Computed values

ordered LiCdInTe2.5Se0.5 in P1 by HSE => cell volume per atom 33 Å^3/atom
Sn2GeCl8 in P21/c by rVV10 => cell volume per atom 26 Å^3/atom
intermetallic TiNi2CuAl2 in Amm2 by GGA-PBEsol => cell volume per atom 13 Å^3/atom
intermetallic Hf4Ru in P-1 by r²SCAN => cell volume per atom 20 Å^3/atom
intermetallic AgCu5 in P4/mmm by GGA-PBEsol => cell volume per atom 12 Å^3/atom
antifluorite potassium hexabromorhenate(IV) in Fm-3m by r²SCAN (remark: not the ground state) => cell volume per atom 32 Å^3/atom [experiment: volume 31.65 Å³/atom (diffraction)]
intermetallic WIrRh3Ni3 in P-4m2 by HSE (remark: doubtful) => cell volume per atom 13 Å^3/atom
hafnium vanadium germanide HfVGe in P4/nmm by GGA-PBEsol => cell volume per atom 16 Å^3/atom
molybdenum cobalt nickel silicide Mo2Co3NiSi6 in Pm by MACE-MPA-0 (machine-learned potential) => cell volume per atom 14 Å^3/atom
Cd4AsSe2I in I-42m by GGA-PBEsol => cell volume per atom 30 Å^3/atom
ordered Hf3.5Zr0.5SiC2 in Cm by r²SCAN => cell volume per atom 16 Å^3/atom
BiBa3AsS8 in P3m1 by PET-OMat-S (machine-learned potential) => cell volume per atom 30 Å^3/atom
ordered ZrS0.5Se0.5Te in Pm by rVV10 => cell volume per atom 28 Å^3/atom
B2 cobalt monoaluminide in Pm-3m by BLYP => cell volume per atom 12 Å^3/atom
BiSc2SbTe6 in Cm by rev-vdW-DF2 => cell volume per atom 32 Å^3/atom
SnCdHg2S4 in I-4 by DFT-LDA => cell volume per atom 26 Å^3/atom
zirconium tantalum germanide Zr2TaGe2 in P4/mbm by PET-OMAD-S (machine-learned potential) => cell volume per atom 18 Å^3/atom
intermetallic Ta4Rh in I4/m by MACE-MPA-0 (machine-learned potential) => cell volume per atom 17 Å^3/atom
TiAl3N4 in I4/mmm by PET-OMAD-S (machine-learned potential) => cell volume per atom 9 Å^3/atom
ZnIn4P4S in R3m by r²SCAN => cell volume per atom 25 Å^3/atom
hafnium zirconium cobalt silicide HfZr2Co4Si4 in Imm2 by r²SCAN => cell volume per atom 14 Å^3/atom
intermetallic Au3Ag2In in P2/m by PET-OMAD-S (machine-learned potential) (remark: doubtful) => cell volume per atom 18 Å^3/atom
magnesium silver aluminum sulfide Mg2AgAlS4 in I-42m by r²SCAN => cell volume per atom 22 Å^3/atom
intermetallic Cr3PtAu4 in Cmmm by PET-OMat-S (machine-learned potential) (remark: not the ground state) => cell volume per atom 17 Å^3/atom